First-principles data

Task: estimate the HSE06+D3 result for GeI3 (space group R-3).
Answer: calculated band-gap energy 2.89 eV

Task: estimate the BEEF-vdW result for Rb2K2AuBr2Cl (space group P2/m).
Answer: calculated band-gap energy 3.31 eV

Task: estimate the HSE06 result for Ag2HfWO6 (space group R3).
Answer: calculated lowest direct bandgap 3.697 eV

Task: estimate the HSE06 result for the Ga-Sn-Bi compound GaSnBi (space group I4mm) ((100)-plane biaxial strain: -1%).
Answer: calculated band-gap energy 0.00 eV

Q: What does GAM give for Ti2TaNbNi2Al10 (space group I4/mmm)?
A: The average DOS within approximately ±0.4 eV of the Fermi level is 0.750 states/eV per atom, the spin polarization near the Fermi level is -0.39 % and the maximum atom-resolved spin moment is 0.493 Bohr magnetons.

Q: What does MACE-MPA-0 (machine-learned potential) give for Ga3B3As4Sb2 (space group P3m1)?
A: The Voigt–Reuss–Hill shear modulus is 30.24 GPa, the Young's modulus E in the Hill approximation is 79.52 GPa, the C11 is 102.0 GPa, the C12 is 41.79 GPa, the C13 is 55.95 GPa and the C33 is 152.1 GPa.

Task: estimate the AK13 result for CdGa4P4Se (space group R3m).
Answer: conduction-band effective mass 0.24 m₀

Task: estimate the rVV10 result for C6H18Cr2N12 (space group R-3) (1 GPa) (remark: doubtful).
Answer: conduction-band effective mass 4.28 m₀

As measured, FeSi (P213) has a shear modulus of 116.5 GPa (ultrasonic interferometry with synchrotron X-rays) and a Young's modulus of 312 GPa (polycrystal, 273 K, flexural resonance).
Q: What does PBEsol give for CsCl-type FeSi?
A: The Voigt–Reuss–Hill shear modulus is 124.3 GPa, the Young's modulus E in the Hill approximation is 321.8 GPa, the relative energy vs. the P213 polymorph is 3.05 meV per atom, the ν_VRH is 0.294, the vL (polycrystal) is 7.902 km/s and the polycrystalline shear wave velocity is 4.267 km/s.

Task: estimate the SG4 result for Hf2InTe4 (space group P2/m) (remark: doubtful: it includes the strain energy of another functional's geometry).
Answer: E_f -0.63 eV/atom

Task: estimate the SevenNet-0 (machine-learned potential) result for Be2ZnSe2Te (space group I-4m2) (remark: without LO-TO splitting).
Answer: maximum zone-center phonon frequency (no LO-TO splitting) 515 cm⁻¹

Task: estimate the PET-OMat-S+D3(BJ) (machine-learned potential) result for CH7P7O4 (space group Pc) (3 GPa).
Answer: volume per atom 12.0 Å3/atom

Q: What does PBEsol give for Zr2FeCoNi2GaAl (space group Pmm2)?
A: The net spin moment is 0.06 μ_B/atom.

Q: What does r2SCAN give for Ti3V2N4 (titanium vanadium nitride) (space group C2/m) (8 GPa)?
A: The distance from V to its farthest first-shell neighbor is 2.075 Å and the ΔV/V is -2.854 %.

Q: What does r2SCAN give for BeCd5S4Te2 (space group P3m1) (remark: doubtful: the gap is so narrow that the bands may be inverted)?
A: The reciprocal of the direction-averaged inverse hole effective mass is 0.292 m₀.

Task: estimate the CAM-B3LYP result for Mg2SnO4 (magnesium tin oxide) (space group C2/m).
Answer: calculated lowest direct bandgap 7.702 eV and median energy of optical excitations 15.00 eV

Q: What does PET-OMat-S (machine-learned potential) give for Sr2RuFeO6 (strontium ruthenium iron oxide) (space group C2/m) (-0.5% axial strain in the [100] direction)?
A: The energy relative to the unstrained structure is 0.180 meV per atom and the uniaxial stress (+ tensile, − compressive) is -0.965 GPa.

Task: estimate the PBEsol result for Hf2IrPtCu2Al2 (space group Fmm2).
Answer: volume per atom 15.4 Å3/atom

Q: What does r2SCAN+SOC give for the Sc-Li-Cu-Zn compound Sc4LiCu2Zn (space group R-3m)?
A: The E_f is -0.20 eV/atom.

Task: estimate the mBEEF result for K2VBr6 (potassium vanadium bromide) (space group Fm-3m) (magnetic moments reversed on every other (001) plane) (remark: doubtful: it includes the strain energy of another functional's geometry).
Answer: energy relative to the ferromagnetically initialized configuration -197.6 meV per V atom

Task: estimate the r2SCAN+rVV10 result for C4H12Cl2CoN20 (space group P4nc) (8 GPa) (remark: doubtful).
Answer: conduction-band effective mass 8.09 m₀

Experimentally, Fe2N (Pbcn) has an ordered moment of 0.06 μB (for Fe, average moment per Fe).
Task: estimate the PBEsol result for Fe2N (space group P-3m1).
Answer: average DOS within approximately ±0.2 eV of the Fermi level 1.084 states/eV per atom, ⟨vF⟩ 2.523 10⁵ m/s, spin polarization near the Fermi level -48.95 %, maximum atom-resolved spin moment 1.653 Bohr magnetons and relative energy vs. the P-31m polymorph 138.9 meV per atom

Task: estimate the SevenNet-l3i5 (machine-learned potential) result for KYNb2O6 (potassium yttrium niobium oxide) (space group I-42m).
Answer: volume per atom 13.0 Å3/atom

Q: What does r2SCAN give for Cs2WBr4I2 (space group I4/mmm)?
A: The crystallographic density Dx is 4.997 g/cm3, the average nearest-neighbor distance is 2.889 Å, the lattice parameter a is 7.906 Å, the c is 10.88 Å and the average of the 6 shortest interatomic distances from the W site is 2.608 Å.